{"compound": "K₂CdTiO₄", "space_group": "I4̄, No. 82", "system": "[001], [110] shear strain component = +1.12%", "method": "HSE", "remark": "doubtful: it relaxed to a cell whose proportions differ from the given one's by over 8%", "calculated smallest direct gap [eV]": 4.822, "hole mass (harmonic mean over directions) [m_e]": 4.696, "energy relative to the unstrained cell [meV/atom]": 0.186, "shear stress [GPa]": 0.300}
{"compound": "AlTaO₄", "space_group": "P1, No. 1", "system": "lattice fixed to that of GaTaO₄", "method": "GGA-PBEsol", "hole mass (harmonic mean over directions) [m_e]": 2.845}
{"compound": "UGa₂", "space_group": "P6/mmm, No. 191", "observed": "volume 20.52 Å³/atom (diffraction)", "method": "PET-OMat-S (machine-learned potential)", "remark": "doubtful: the cell's symmetry or starting geometry may have kept it from a lower structure", "volume [Å³ per atom]": 19.0}
{"compound": "NiVF₆", "space_group": "R3̄, No. 148", "method": "r²SCAN", "remark": "not the ground state", "net moment [μB per atom]": 0.38}